Crystal; Space group; Case; Theory; Remark; Result; observed
orthorhombic SnSi2N2; Cmc2_1, no. 36; -; r2SCAN meta-GGA; -; volume 16 Å³/atom; -
MgAgAs; F-43m; -; r2SCAN meta-GGA; -; bulk modulus 75 GPa; -
(110) cubic MgPdSn surface; F-43m, no. 216; -; GGA-PBEsol; -; work function 4.2 eV; -
tetragonal CaWN2; I-42d, no. 122; -; r2SCAN meta-GGA; -; formation energy -0.6 eV/atom; -
CdAl2SiN4; Pmn21; -; r2SCAN+rVV10; -; "Debye mean of the sound speeds 5.44 km/s; highest sound speed in any direction 9.39 km/s; lowest sound speed in any direction 4.44 km/s; acoustic impedance of a polycrystal 40.8 MRayl; least lattice thermal conductivity at 300 K by Cahill's model 1.49 W/(m K)"; -
orthorhombic LuScAl2O6; Ibca, no. 73; -; HSE06 hybrid DFT; -; calculated band gap 6.0 eV; -
spinel MgRh2O4; Fd-3m, no. 227; temperature: 300; r2SCAN meta-GGA; -; lattice thermal conductivity along c at 300 K by the Boltzmann equation in r2SCAN 55.81 W/(m K); -
hexagonal NaY2S3; P6_3/mmc, no. 194; -; r2SCAN meta-GGA; -; bulk modulus 55 GPa; -
orthorhombic BaBiO2Br; Pnma, no. 62; -; r2SCAN+rVV10; -; "density 6.75 g/cm³; energy above competing phases 18 meV/atom; cohesive energy 4.56 eV/atom"; -
rhombohedral CaCoTi2O6; R3, no. 146; -; r2SCAN+U; -; volume 11 Å³/atom; -
Li2ScZrSb8O15N; C2; -; r2SCAN+rVV10; -; energy above competing phases 37 meV/atom; -
orthorhombic Tm2BeB3C2; Pmc2_1, no. 26; -; r2SCAN, quasi-harmonic to first order; -; "mean linear thermal expansion at 300 K by r2SCAN 6.6 10⁻⁶/K; mean linear thermal expansion from 300 to 1000 K by r2SCAN 8.4 10⁻⁶/K; mean Grüneisen parameter at 300 K by r2SCAN 1.30; thermal pressure coefficient at 300 K by r2SCAN 3.26 MPa/K"; -
triclinic PbC2NH8I2Br; P1, no. 1; -; HSE06 hybrid DFT; -; calculated band gap 2.6 eV; -
orthorhombic CuAuWTe4; Ama2, no. 40; -; r2SCAN meta-GGA; -; formation energy -0.1 eV/atom; -
orthorhombic Y2CrN3; Immm, no. 71; -; GGA-PBEsol; -; bulk modulus 189 GPa; -
(10-10) hexagonal PdAg surface; P6_3/mmc, no. 194; -; r2SCAN meta-GGA; -; surface energy 1.3 J/m2; -
(100) orthorhombic CaGdTiTaO7 surface; Imma, no. 74; -; r2SCAN meta-GGA; -; surface energy 1.3 J/m2; -
rhombohedral CH; R-3m, no. 166; -; rev-vdW-DF2; -; "density 1.67 g/cm³; energy above competing phases 37 meV/atom"; -
tetragonal Re4Ge2Si5; P-4c2, no. 116; -; r2SCAN meta-GGA; -; "density 11.03 g/cm³; cohesive energy 5.84 eV/atom"; -
Cd4Se3S; P-43m; -; r2SCAN meta-GGA; -; volume 28 Å³/atom; -
ScGeSe3; R-3; -; r2SCAN meta-GGA; -; net magnetic moment 0.0 μB/atom; -
ZrSiO4; I41/amd; temperature: 300; Boltzmann equation in the hybrid HSE06; -; "mean lattice thermal conductivity in HSE06 at 300 K 20.9 W/(m K); lattice thermal conductivity in its worst direction at 300 K by the Boltzmann equation in HSE06 19.43 W/(m K); ratio of the best direction's lattice thermal conductivity to the worst's at 300 K by the Boltzmann equation in HSE06 1.22; mean width of the phonons, as a share of their frequency, at 300 K by the Boltzmann equation in HSE06 0.90 %; share of the lattice thermal conductivity that is tunnelling between modes at 300 K by the Boltzmann equation in HSE06 2.00 %"; thermal conductivity = 6.1 W/(m K) (zircon, ceramic)
tetragonal Sc2TeO6; P4_2/mnm, no. 136; -; HSE06 hybrid DFT; -; calculated least direct gap 4.35 eV; -
rhombohedral Hf4C3; R-3m, no. 166; -; r2SCAN meta-GGA; -; "density 12.53 g/cm³; energy above competing phases 54 meV/atom; cohesive energy 7.88 eV/atom; states at Fermi level 0.40 per eV per atom"; -
monoclinic ZrTi3O8; P2, no. 3; -; r2SCANh; without LO-TO splitting; highest zone-center phonon frequency 824 cm-1; -
Ba3CeSe7; Imm2; -; r2SCAN+rVV10; -; net magnetic moment 0.0 μB/atom; -
tetragonal Y2InH; P4/nmm, no. 129; -; r2SCAN meta-GGA; -; "shear modulus 34 GPa; Young's modulus 86 GPa"; -
Cs5SiAs3; P-62m; (0001) surface; r2SCAN meta-GGA; -; ionization energy 1.3 eV; -
(20-21) hexagonal RuPt surface; P-6m2, no. 187; -; GGA-PBEsol; -; surface energy 2.4 J/m2; -
monoclinic K2SnSi3O9·H2O; P2_1/c, no. 14; -; r2SCAN meta-GGA; -; "shear modulus 40 GPa; Young's modulus 94 GPa"; -
rhombohedral Co3PtSi4; R3, no. 146; -; r2SCAN meta-GGA; -; volume 11 Å³/atom; -
orthorhombic In4Se3; Pnnm, no. 58; -; HSE06 hybrid DFT; -; calculated band gap 0.6 eV; band gap = 0.65 eV